Te2Br (Pnma): theory against experiment

Volume: calculated: r2SCAN+rVV10 33.35 Å³/atom | experiment: 31.98 Å³/atom (diffraction)
Density: calculated: r2SCAN+rVV10 5.56 g/cm³ | experiment: 5.8 g/cm³ (single crystal, X-ray density, X-ray diffraction); 5.61 g/cm³ (single crystal, observed density, direct density measurement)